Calculated properties

Q: What does HSE06 give for ilmenite NbNaO₃?
A: The theoretical energy band gap is 5.7 eV.
In experiments on NbNaO3 (Pbcm), the band gap is 3.4 eV (approximate typical value).

Task: estimate the HSE06 result for orthorhombic MgSiN2 (Pna21) (+2.25% biaxial strain in the (100) plane, other dimensions held).
Answer: theoretical energy band gap 5.1 eV
As measured, unstrained MgSiN2 (Pna21) has a band gap of 5.6 eV (X-ray emission and absorption).

Q: What does HISS give for In₂LiAuO₄ (P6̄m2, #187) (at 4 GPa)?
A: The theoretical energy band gap is 1.6 eV.

Task: estimate the RS-DDH result for ZrAgPO₅ (C2/c, #15).
Answer: theoretical energy band gap 5.6 eV

Task: estimate the HSE06 result for Ga4AsSb3 (Amm2).
Answer: theoretical energy band gap 0.2 eV
In experiments on GaAs0.25Sb0.75 (alloy, F-43m), the band gap is 0.68 eV (polycrystal, 300 K, optical).

Q: What does r2SCAN give for Sc2AsBi (P63/mmc) (at 1.5 GPa)?
A: The theoretical energy band gap is 0.0 eV.

Q: What does HSE12 give for Al₂Ag₂SSe₃ (C2, #5)?
A: The theoretical energy band gap is 2.9 eV.

Q: What does r2SCAN+rVV10 give for Pb₂OFI (Cmme, #67)?
A: The theoretical energy band gap is 2.5 eV.

Q: What does DSH give for wurtzite MgS?
A: The theoretical energy band gap is 5.5 eV.

Q: What does PBEsol give for Hg₃CdSeTe₃ (Amm2, #38)?
A: The theoretical energy band gap is 0.0 eV.

Q: What does HSE06 give for corundum-type Ti₂O₃ (R3̄c, #167) (remark: doubtful)?
A: The theoretical energy band gap is 1.1 eV.
In the lab, it shows a band gap of 0.2 eV (corundum, optical conductivity).

Task: estimate the r2SCAN result for B₂NAs (Pmn2₁, #31) (remark: doubtful: the gap is so narrow that the bands may be crossed or inverted).
Answer: theoretical energy band gap 0.1 eV

Q: What does HSE06 give for SnCuLaS₃ (P2₁/m, #11) (remark: doubtful: this method may have relaxed the cell to another structure than the given one)?
A: The theoretical energy band gap is 2.3 eV.

Task: estimate the LDA result for AuAg₂ (I4/mmm, #139) (+3% biaxial strain in the (001) plane, other dimensions held).
Answer: theoretical energy band gap 0.0 eV

Q: What does B3LYP give for AlGa₄InP₆ (P3m1, #156)?
A: The theoretical energy band gap is 2.3 eV.

Task: estimate the PBEsol result for Ta₆O (C2/m, #12) (at 15 GPa).
Answer: theoretical energy band gap 0.0 eV

Q: What does r2SCAN+rVV10 give for Zn₃AsBrCl₂ (Pm, #6)?
A: The theoretical energy band gap is 1.5 eV.

Q: What does HSE06 give for ScCaNaF₆ (P3, #143)?
A: The theoretical energy band gap is 8.8 eV.

Q: What does HSE06 give for BiScO3 (R3c)?
A: The theoretical energy band gap is 4.4 eV.

Q: What does r2SCAN give for MoTi₃ (Imma, #74)?
A: The theoretical energy band gap is 0.0 eV.

Q: What does HSE06 give for Cu₂AgAl (P4mm, #99)?
A: The theoretical energy band gap is 0.0 eV.

Q: What does r2SCAN+rVV10 give for MnCoNiMg (F-43m)?
A: The theoretical energy band gap is 0.0 eV.

Task: estimate the r2SCAN+D3(BJ) result for PtHf₂S₅Se (P3m1, #156) (+2% uniaxial strain along [1-100]).
Answer: theoretical energy band gap 0.8 eV

Task: estimate the HSE06 result for Al₃Ga₂P₂Sb₃ (R3m, #160) (at 3 GPa).
Answer: theoretical energy band gap 1.1 eV

Q: What does HSE06 give for Zn2HfO4 (Imma)?
A: The theoretical energy band gap is 3.9 eV.

Task: estimate the PBEsol result for AlGaSb₂ (P2/m, #10).
Answer: theoretical energy band gap 0.0 eV

Q: What does MS-PBEl give for HgSbO2F (P21/m) (on the lattice of CdSbO2F)?
A: The theoretical energy band gap is 1.2 eV.

Q: What does PBEsol give for InScN₂ (Pmn2₁, #31)?
A: The theoretical energy band gap is 1.5 eV.

Q: What does LDA (VWN) give for TiHfO₄ (I4₁md, #109)?
A: The theoretical energy band gap is 2.3 eV.
In experiments on TiHfO4 (orthorhombic, Pbcn), the optical gap is 3.42 eV (film, as deposited, indirect allowed transition, XPS Hf:Ti 0.48:0.52, optical absorption).

Q: What does PBEsol give for VS₂ (P6₃mc, #186)?
A: The theoretical energy band gap is 0.0 eV.

Q: What does PBEsol give for PbZr₃ (P6₃/mmc, #194) (on the lattice of Zr3Ga)?
A: The theoretical energy band gap is 0.0 eV.
When unstrained PbZr3 (A15, Pm-3n) is measured, the band gap is 0 eV (a metal, no gap).

Task: estimate the HSE06+D3(BJ) result for SeO₂ (C2/c, #15) (remark: doubtful: it relaxed to a cell whose proportions differ from the given one's by over 8%).
Answer: theoretical energy band gap 4.1 eV